DFT results

r²SCAN run on TbRhO3 [Pnma] finished: volume per atom = 11 Å^3/atom [measured: volume = 11.51 Å³/atom (294 K, diffraction)]
r2SCAN+rVV10 run on Cu2CdSiTe3S [Cm] finished: ΔH_f = -0.3 eV atom⁻¹